Calculated properties

[DFT-HSE06] indium aluminum nitride (InAl2N3) (No. 164), +0.8% [11-20] uniaxial strain: computed band gap = 3.75 eV
[r2SCAN+rVV10] Cd-Ti compound CdTi (No. 187): computed band gap = 0.00 eV
[HSE12] Mg2PH (No. 166): computed band gap = 2.92 eV
[DFT-HSE06] La2VAsO8 (No. 119): computed band gap = 5.07 eV
[DFT-HSE06] Ba2MgIn3 (Cm): computed band gap = 0.00 eV
[optB88-vdW] SrZnO2 (strontium zinc oxide) (No. 63), in the BaZnO2 lattice: computed band gap = 1.58 eV [measured: SrZnO2 (Pnma): band gap 3.95 eV (nanostructure, optical absorption edge)]
[vdW-DF-C09] WSiO4 (I41md): computed band gap = 0.41 eV
[HISS+SOC] Cd2Hg2SSe3 (P3m1): computed band gap = 0.83 eV
[HISS] magnesium lanthanum tin oxide (MgLa2SnO6) (No. 148), +1.6% [0001] uniaxial strain: computed band gap = 7.20 eV
[rSCAN] V-Ni-Bi compound VNi6Bi (No. 123), (001) plane strained biaxially by -3%: computed band gap = 0.00 eV
[PBEsol+DMFT] NiAl (nickel monoaluminide) (No. 12): computed band gap = 0.00 eV [measured: NiAl (CsCl structure, Pm-3m): band gap 0 eV (metallic, no gap)]
[DFT-HSE06] Ag3Al (P-6m2): computed band gap = 0.00 eV
[DFT-HSE06] Re-Al-Sn compound ReAlSn (No. 107): computed band gap = 0.96 eV
[DFT-HSE06] Au-Sn-In compound Au2SnIn (No. 225): computed band gap = 0.00 eV
[DFT-HSE06] zirconium niobium gallium nitride (Zr3NbGa2N2) (No. 156), in the Ti3NbGa2N2 lattice: computed band gap = 0.00 eV
[rev-vdW-DF2] GaAl3P2Sb2 (P-4m2), +2% uniaxial strain along [001], other dimensions held: computed band gap = 0.70 eV
[DFT-HSE06] B2Al2P3Sb (No. 160): computed band gap = 0.00 eV
[B1WC] zinc-blende indium antimonide, pressure: 2 GPa: computed band gap = 0.59 eV [measured: InSb (sphalerite, F-43m) at ambient pressure: band gap 0.17 eV (300 K, direct)]
[HISS] hafnium tantalum germanide (HfTaGe4) (No. 12): computed band gap = 0.00 eV
[HSEsol] Re-Ir compound ReIr5 (No. 65), (001) plane strained biaxially by +1.5%: computed band gap = 0.00 eV
[DFT-HSE06] PbAt2 (No. 186), +2.4% [11-20] uniaxial strain: computed band gap = 2.12 eV
[DFT-HSE06] GaPOSe3 (No. 1): computed band gap = 3.06 eV
[r2SCAN+rVV10] ThTeF2 (No. 59), uniaxial ε_[001] = -2.4%, ε⊥ = 0: computed band gap = 1.70 eV
[optB88-vdW] Cu3PtGa4 (P4/mmm), on the lattice of Ir3PtGa4: computed band gap = 0.00 eV